First-principles data

HSE gives BaSr3Ti4O12 (space group I4mm) a total magnetic moment per atom of 0.00 μB/atom.
r²SCAN gives Zr2Ag3 (space group P4/nmm) a largest atom-resolved magnetic moment of 0.32 μ_B, a saturation magnetisation μ_0M_s of 0.00 T, an absolute value of the spin polarization at EF of 0.00 % and an energy gain of the FM state over the most stable alternative spin configuration of -4 meV per magnetic atom.
r²SCAN predicts that the (11-22) surface of Sr4Cd3Si5 (space group P-6m2) (remark: perhaps lowered by a distortion) has a surface energy per unit area of 0.81 J/m2.
DFT-LDA gives CuAl2Se4 (space group I-4) an atomic volume of 21.8 Å3/atom.
HSE gives TaSbO4 (space group Pnna) a computed band gap of 4.15 eV. In experiments on TaSbO4 (Pna21), the band gap is 3.7 eV (powder, diffuse reflectance).
r²SCAN predicts that TbFe6Ge6 (space group Immm) has a shear modulus of 81 GPa and a Young modulus of 200 GPa.
r²SCAN+DMFT at 600 K with a fixed double counting gives Fe5Ga2Si (space group C2/m) (double counting: fixed, bands: r2scan, kelvin: 600) a resistivity change with the assumed scattering rate scaled by 0.1 of 7 % and a paramagnetic-state electron thermal conductivity at 600 K from dynamical mean-field theory of 11.6 W/m-K.
a fit to the RPA's screening (on r²SCAN's bands) gives BaHfN2 (space group P4/nmm) a screening wavenumber of 1.36 Å⁻¹.
r²SCAN predicts that MnFe4 (space group Fmmm) has a formation energy per atom of 0.09 eV per atom.
r²SCAN gives Mn2Fe5Al (space group I4/mmm) a largest atom-resolved magnetic moment of 3.53 μ_B, a saturation magnetisation μ_0M_s of 1.45 T, an absolute value of the spin polarization at EF of 45 % and an energy gain of the FM state over the most stable alternative spin configuration of -69 meV per magnetic atom.
r²SCAN predicts that La(CN2)Cl (space group P21/m) has a calculated density of 4.43 g/cc, a formation energy with respect to competing phases of -48 meV per atom and an atomisation energy per atom of 5.95 eV per atom.
r²SCAN predicts that AlSbO4 (space group Cmmm) has a B0 of 226 GPa.
r²SCAN+rVV10 gives AgCuGa2Te2S2 (space group C2) a total magnetic moment per atom of 0.00 μB/atom.
Meep, on r²SCAN gives Zr5CuIn3 (space group P-62m) a 365 nm extinction ratio as a wire-grid polarizer of 26.6 dB and a WGP transmittance at 365 nm of 65 %.
PBE0 predicts that perovskite CaTiO3 (space group Pnma) has an electronic part of the relative permittivity (εel) of 4.97, a wavenumber of the lowest optical phonon at the Γ point of -71 cm⁻¹ and a highest optical phonon frequency for q → 0 including the nonanalytic term of 835 cm⁻¹. Experimentally, it has an electronic permittivity of 5.7 (single crystal, infrared reflectivity fit).
derived from displacements and Berry phases for the dielectric response (r²SCAN) gives Gd5Y3O12 (space group C2) an average frequency of the IR-active modes of 289 cm⁻¹.